Calculated properties

| compound | space group | case | method | result | experiment |
|---|---|---|---|---|---|
| LaAgTa2O7 | P4122 | (112) surface | r2SCAN | specific surface energy 1.35 J m-2 | - |
| CaSc2O4 | Pnma | - | r²SCAN+rVV10 | magnetization M 0.00 μB per atom | - |
| NiPt3Zn4 | Cmmm | - | r2SCAN | magnetization M 0.00 μB per atom | - |
| Mg2Cr3N5 | Cmc21 | - | r2SCAN | modulus of rigidity 55 GPa; E-modulus 148 GPa | - |
| MgHfSi2O7 | Imma | - | r2SCAN | V/N 9.0 Å³/atom | - |
| CuBe2AlS4 | I-4 | - | r2SCAN | bulk elastic modulus 94 GPa | - |
| HfTiWGa4 | I-4m2 | (112)-oriented surface | r2SCAN | vacuum work function 4.36 eV | - |
| AgCd2BS4 | I-42m | (102) surface | r2SCAN | depth of the valence band maximum below the vacuum level in semilocal DFT 5.86 eV; electron affinity χ from a semilocal functional 4.24 eV | - |
| Sm5Pt2Bi | I4/mcm | - | r2SCAN | enthalpy of formation -1.00 eV atom⁻¹ | - |
| Ga2HfSe2S2 | R3m | - | HSE06 | theoretical E_gap 1.33 eV | - |
| Ca2BiO2(AsO4) | Cmc2_1 | - | HSE06 | theoretical E_gap 4.53 eV | - |
| Ca12Te4O25 | P1 | - | r2SCAN | depth of the hole polaron level 2.68 eV; hole self-trapping energy 1.34 eV | - |
| cuprite (Cu2O) | - | - | r²SCAN+U | bulk elastic modulus 120 GPa | bulk modulus 112 GPa (cuprite, simple cubic, quoted earlier experiment) |
| MgNi3B2 | P6_222 | - | r2SCAN | enthalpy of formation -0.39 eV atom⁻¹ | - |
| CuMg4V3O12 | I-42d | - | r2SCAN | mass density 3.80 g cm⁻³; energy above the lowest-energy combination of other phases 33 meV/atom; cohesive energy 5.55 eV atom⁻¹ | - |
| Zn5Te4S | Imm2 | - | HSEsol | enthalpy of formation -0.63 eV atom⁻¹ | - |